Calculated properties

At the HSE level, tetragonal Zr₄NO (I4₁md, No. 109) (remark: doubtful: the average over energy may be far from the value at the Fermi level itself, and can even change the other way) shows a density of states within about 0.4 eV of the Fermi level of 0.349 states/eV per atom.
At the PET-OMat-S (machine-learned potential) level, Mg2PtPd3 (Cmmm) (+1.5% biaxial strain in the (001) plane) shows an energy relative to the unstrained cell of 1.921 meV/atom and a mean in-plane stress, positive in tension of 1.242 GPa.
According to PBEsol+DMFT, tetragonal Sc₅Fe₄Pd (P4/mmm, No. 123) has a largest lasting moment of a d shell in the paramagnet of 1.327 μB, a largest instantaneous moment of a d shell of 2.096 μB and a mass enhancement of the quasiparticles of 2.452.
At the r²SCAN level, tetragonal In₅GaTe₈ (I-4, No. 82) shows a formation energy of -0.3 eV/atom.
At the r²SCAN level, antifluorite K₂OsBr₆ (-2% uniaxial deformation along [111]) shows a lattice constant a of 10.31 Å, a density of 4.528 g/cm³, a mean distance to the nearest neighbour of 2.737 Å, a shortest distance from Os to its first shell of neighbours of 2.489 Å, a longest distance from Os to its first shell of neighbours of 2.489 Å and a mean transverse strain of 0.548 %. As measured, unstrained K2OsBr6 (K2PtCl6 type (J1_1), Fm-3m) has a = 10.32 Å.
At the MS-PBEl level, Ta7Ge (Pm-3) shows a density of states within about 0.2 eV of the Fermi level of 0.763 states/eV per atom.
At the PBEsol+U level, rhombohedral La₂TeS (R-3m, No. 166) shows a density of states within about 0.2 eV of the Fermi level of 0.390 states/eV per atom and a mean Fermi velocity of 3.840 10⁵ m/s.
According to GGA-PBEsol, trigonal SrAlGeH (P3m1, No. 156) has a volume of 19 Å³/atom.
At the r²SCAN level, cubic HfRu₃C (Pm-3m, No. 221) ((110)-plane biaxial strain: +1.6%) shows a volume of 14 Å³/atom.
At the DFT-LDA level, tetragonal CuFeS₂ (P-4m2, No. 115) (at the lattice parameters of CuAlS₂) shows a density of states within about 0.2 eV of the Fermi level of 0.992 states/eV per atom, a mean Fermi velocity of 2.835 10⁵ m/s, a spin polarisation near the Fermi level of -16.40 % and a largest spin moment on one atom of 1.497 μB. In experiments on unstrained CuFeS2 (chalcopyrite, tetragonal, I-42d), the ordered moment is 3.23 μB (for Fe, 300 K, powder neutron diffraction).
According to HSE, tetragonal SrCa₃Mg₄ (P4/mmm, No. 123) has a bulk modulus of 23 GPa.
According to r2SCAN+rVV10, triclinic C₄N₅Se₃ (P-1, No. 2) ((001)-plane biaxial strain: +2%) (remark: doubtful: the average over energy may be far from the value at the Fermi level itself, and can even change the other way) has a density of states within about 0.4 eV of the Fermi level of 0.189 states/eV per atom.